Simulation summary

Experiment gives FeSO4 (Pnma) a volume of 11.81 Å³/atom (293 K, diffraction). Calculations on orthorhombic ferrous sulfate [Pnma, No. 62] with PBE0 yield a cell volume per atom of 12 Å^3/atom.
Experiment gives Cu2PbO2 (C2/c) a volume of 15.08 Å³/atom (diffraction). Calculations on monoclinic Cu2PbO2 [C2/c, No. 15] with r2SCAN+rVV10 yield a cell volume per atom of 15 Å^3/atom.
Measurements on MnGeO3 (Pbca) find a volume of 12.20 Å³/atom (diffraction). Calculations on orthopyroxene-type manganese metagermanate with AM05 yield a cell volume per atom of 12 Å^3/atom.
Experimentally, SnPtTi (F-43m) has a volume of 19.48 Å³/atom (diffraction). With PBE0, we obtain for half-Heusler SnPtTi a cell volume per atom of 20 Å^3/atom.
With r2SCANh, we obtain for orthorhombic ZnSO4·7H2O [P212121, No. 19] a cell volume per atom of 9 Å^3/atom.
With AM05, we obtain for orthorhombic molybdenum borocarbide [Cmcm, No. 63] a cell volume per atom of 10 Å^3/atom.
Measurements on KHF2 (I4/mcm) find a volume of 13.68 Å³/atom (diffraction). Calculations on tetragonal potassium bifluoride with DFT-PBE yield a cell volume per atom of 14 Å^3/atom.
Measurements on LiMgPO4 (Pnma) find a volume of 10.05 Å³/atom (diffraction). With B3LYP, we obtain for orthorhombic lithium magnesium phosphate [Pnma, No. 62] a cell volume per atom of 10 Å^3/atom.
As measured, NaAsS2 (P21/c) has a volume of 23.13 Å³/atom (diffraction). With PBE+D3, we obtain for monoclinic NaAsS2 [P21/c, No. 14] a cell volume per atom of 22 Å^3/atom.
Calculations on L21 GaMnNi2 with OFR2 yield a cell volume per atom of 12 Å^3/atom.
Experimentally, ThS (Fm-3m) has a volume of 22.80 Å³/atom (diffraction). With BEEF-vdW, we obtain for cubic thorium monosulfide [Fm-3m, No. 225] a cell volume per atom of 24 Å^3/atom.
Experimentally, HfCo2 (Fd-3m) has a volume of 13.68 Å³/atom (diffraction). Calculations on C15 HfCo2 [Fd-3m] with optB88-vdW yield a cell volume per atom of 13 Å^3/atom.
In the lab, Pd2Si (P-62m) shows a volume of 13.94 Å³/atom (diffraction). With vdW-DF-cx, we obtain for hexagonal palladium silicide [P-62m, No. 189] a cell volume per atom of 14 Å^3/atom.
Measurements on CdIn2Te4 (I-4) find a volume of 34.10 Å³/atom (diffraction). With r2SCAN+D4, we obtain for defect chalcopyrite cadmium indium telluride a cell volume per atom of 36 Å^3/atom.
In the lab, NdVO4 (I41/amd) shows a volume of 14.39 Å³/atom (diffraction). With vdW-DF-cx, we obtain for wakefieldite-(Nd) (neodymium vanadate) a cell volume per atom of 14 Å^3/atom.
Calculations on titanium tin carbide MAX phase [P63/mmc, No. 194] with revPBE+D3 yield a cell volume per atom of 14 Å^3/atom.
Experimentally, Mg2Pb (Fm-3m) has a volume of 26.62 Å³/atom (diffraction). Calculations on cubic magnesium plumbide [Fm-3m, No. 225] with r2SCAN0 yield a cell volume per atom of 26 Å^3/atom.
When BiAgP2S6 (P-1) is measured, the volume is 21.67 Å³/atom (293 K, diffraction). Calculations on triclinic BiAgP2S6 [P-1, No. 2] with B3LYP (remark: it relaxed far from the starting structure) yield a cell volume per atom of 40 Å^3/atom.
Measurements on Pb7O7BBr3 (C2/c) find a volume of 21.17 Å³/atom (293 K, diffraction). Calculations on monoclinic Pb7O7BBr3 [C2/c, No. 15] with r2SCANh yield a cell volume per atom of 22 Å^3/atom.
As measured, SiP (Cmc21) has a volume of 20.64 Å³/atom (293 K, diffraction). With revPBE+D3, we obtain for orthorhombic silicon phosphide a cell volume per atom of 19 Å^3/atom.
Experiment gives NaV2O4 (C2/c) a volume of 11.58 Å³/atom (293 K, diffraction). With optB86b-vdW, we obtain for NaV2O4 [C2/c] a cell volume per atom of 11 Å^3/atom.
In experiments on Nd2Ti2O7 (P21), the volume is 12.26 Å³/atom (293 K, diffraction). Calculations on Nd2Ti2O7 [P21] with DFT-HSE06 yield a cell volume per atom of 12 Å^3/atom.
In experiments on NaIn(TeO3)2 (Pbca), the volume is 14.96 Å³/atom (298 K, diffraction). Calculations on NaIn(TeO3)2 [Pbca] with DFT (LDA) yield a cell volume per atom of 14 Å^3/atom.
When GaNi (Pm-3m) is measured, the volume is 12.02 Å³/atom (diffraction). Calculations on B2 GaNi with revTPSS yield a cell volume per atom of 12 Å^3/atom.
Experimentally, Na2In2GeS6 (Cc) has a volume of 25.07 Å³/atom (293 K, diffraction). With DFT-HSE06, we obtain for Na2In2GeS6 [Cc] a cell volume per atom of 26 Å^3/atom.
As measured, LaOs2 (Fd-3m) has a volume of 19.29 Å³/atom (diffraction). With DFT-PBE, we obtain for LaOs2 [P63/mmc] a cell volume per atom of 19 Å^3/atom.
In experiments on NbCsB2O6 (Pmn21), the volume is 14.58 Å³/atom (diffraction). Calculations on orthorhombic NbCsB2O6 [Pmn21, No. 31] with HSEsol yield a cell volume per atom of 14 Å^3/atom.
In the lab, RhCeAs (Pnma) shows a volume of 19.92 Å³/atom (diffraction). Calculations on orthorhombic RhCeAs [Pnma, No. 62] with optB86b-vdW yield a cell volume per atom of 20 Å^3/atom.
When Sc5Sn3 (P63/mcm) is measured, the volume is 22.85 Å³/atom (diffraction). With r2SCAN0, we obtain for Sc5Sn3 [P63/mcm] a cell volume per atom of 23 Å^3/atom.
Experimentally, Pt3Er (Pm-3m) has a volume of 16.63 Å³/atom (diffraction). Calculations on L12 Pt3Er with DFT (LDA) yield a cell volume per atom of 16 Å^3/atom.
Calculations on half-Heusler CoHfSb [F-43m, No. 216] with r2SCAN0 yield a cell volume per atom of 18 Å^3/atom.
As measured, Sn7Ru3 (Im-3m) has a volume of 20.46 Å³/atom (293 K, diffraction). With B3LYP, we obtain for cubic Sn7Ru3 [Im-3m, No. 229] a cell volume per atom of 22 Å^3/atom.